Calculated properties

According to DFT-r2SCAN, Mg3ZnSi4As8 in P1 has a total (electronic + ionic) dielectric constant of 11.
At the N12 level, orthorhombic Ag₄ZnCuAl₂ intermetallic in Cmmm shows a formation energy of 0.0 eV atom⁻¹.
At the DFT-HSE06 level, YZnGa2 in P4/mmm shows an elastic tensor component C13 of 39.86 GPa, an elastic tensor component C33 of 146.9 GPa, an elastic tensor component C44 of 61.23 GPa, a VRH Poisson's ratio of 0.191, a polycrystalline P-wave velocity of 4.818 km s⁻¹ and a transverse acoustic velocity vT in polycrystalline form of 2.978 km s⁻¹.
When CdS (P63mc) at ambient pressure is measured, the band gap is 2.4 eV (295 K). According to DD-r2SCANH, wurtzite cadmium sulfide in P6₃mc (6 GPa) has a computed lowest direct bandgap of 2.792 eV.
At the DFT-HSE06 level, hexagonal BaPdO₃ (barium palladium oxide) in P6₃22 (constrained to the CaPdO₃ lattice) shows a computed electronic band gap of 3.4 eV.
At the DFT-r2SCAN level, BaSr2WO6 in C2/m shows an average volume per atom of 16 Å3/atom.
According to DFT-HSE06, cubic CaLiScIn intermetallic in F-43m has an elastic tensor component C44 of 41.10 GPa, a VRH Poisson's ratio of 0.212, a polycrystalline P-wave velocity of 4.887 km s⁻¹, a transverse acoustic velocity vT in polycrystalline form of 2.953 km s⁻¹ and a Debye temperature from elastic constants of 333.3 K.
According to PET-OMat-S (machine-learned potential), BaRu2SiP in I4mm (remark: without LO-TO splitting) has a highest phonon wavenumber at q = 0 (without LO–TO splitting) of 382 cm^-1.
According to LC-ωPBE, rhombohedral Cd₃ZnS₃Te in R3m has an elastic tensor component C33 of 111.1 GPa, an elastic tensor component C44 of 19.53 GPa, a VRH Poisson's ratio of 0.351, a polycrystalline P-wave velocity of 4.317 km s⁻¹, a transverse acoustic velocity vT in polycrystalline form of 2.069 km s⁻¹ and a Debye temperature from elastic constants of 236.7 K.
According to DFT (LDA), tetragonal PdAuSn₄ intermetallic in P4/mmm has an average volume per atom of 23 Å3/atom.
According to rev-vdW-DF2, rhombohedral LaPt₄Al₃ intermetallic in R-3m ((11-20) biaxial strain, ε∥ = +2.25%, ε⊥ = 0) has a density of electronic states g(E) within roughly 0.2 eV on either side of the Fermi level of 0.280 states/eV per atom.
At the r2SCAN+D3(BJ) level, rhombohedral cesium hexafluoroosmate(V) in R-3m (applied [1-100]–[11-20] shear of +1.2%) shows a maximum atom-resolved spin moment of 1.669 μB, an energy relative to the unstrained structure of 0.058 meV atom⁻¹ and a τ of 0.136 GPa.
According to DFT (LDA), tetragonal BaSrCa₂Zn intermetallic in P4/mmm has a density of electronic states g(E) within roughly 0.2 eV on either side of the Fermi level of 1.313 states/eV per atom.
According to MN12-SX, Pb3S2Te in P-3m1 has a computed lowest direct bandgap of 1.286 eV.
At the MS2 level, rhombohedral V₂CoC (vanadium cobalt carbide) in R3m shows a density of electronic states g(E) within roughly 0.2 eV on either side of the Fermi level of 0.837 states/eV per atom, a Fermi-surface average of vF of 1.728 10⁵ m/s, a spin polarisation near the Fermi level of -27.13 % and a maximum atom-resolved spin moment of 1.450 μB.
At the r2SCAN+D4 level, trigonal Ga₅AlN₆ (gallium aluminum nitride) in P3m1 shows a computed lowest direct bandgap of 2.683 eV.
At the MS2 level, CsLiSe in P4/nmm shows a computed electronic band gap of 2.8 eV.
According to DFT-r2SCAN, Cd3SeSTe in C2221 has a formation energy of -0.7 eV atom⁻¹.
In experiments on unstrained CoFe (CuZn type, Pm-3m), the ordered moment is 3 μB (for Fe, ordered state). According to r2SCAN-L, B2 CoFe in Pm-3m ((110) biaxial strain, ε∥ = +2.4%, ε⊥ = 0) has a density of electronic states g(E) within roughly 0.2 eV on either side of the Fermi level of 0.646 states/eV per atom, a Fermi-surface average of vF of 4.266 10⁵ m/s, a spin polarisation near the Fermi level of -54.59 %, a maximum atom-resolved spin moment of 2.916 μB, an energy relative to the unstrained structure of 14.35 meV atom⁻¹ and a direction-averaged in-plane stress σip (positive for tension) of 9.610 GPa.
According to DFT-PBEsol, trigonal silicon disulfide in P3₂21 (4.5 GPa) has a lowest zone-centre optic mode frequency (negative when imaginary) of 78.85 cm^-1, a one-third of the trace of the high-frequency dielectric tensor of 7.068, a static refractive index n(0) averaged over directions of 2.659 and a ne − no of 0.184.
According to r2SCAN+rVV10, monoclinic Ba₂Cu₃AgO₄ (barium copper silver oxide) in C2/m (under uniaxial strain of +1% in the [010] direction) has a computed electronic band gap of 1.8 eV.
At the DFT-r2SCAN level, Mg2Zn3O5 in I-4m2 (-2% biaxial strain in the (001) plane) shows a strain component in the direction normal to (001) of 2.880 %.
In the lab, YSeF (Pnma) shows a = 9.912, b = 4.08, c = 6.314 Å (diffraction, on the paper's own axes). According to DFT-PBEsol, YSeF in Pnma has a unit-cell parameter a of 11.39 angstrom, a b-axis length of 4.052 angstrom, a c of 5.560 angstrom, a theoretical density of 4.836 g/cm^3 and a mean distance to the closest neighbouring atom of 2.439 angstrom.
At the DFT-PBEsol level, cubic CaPb₃F₈ (calcium lead fluoride) in Pm-3m shows a total (electronic + ionic) dielectric constant of 21.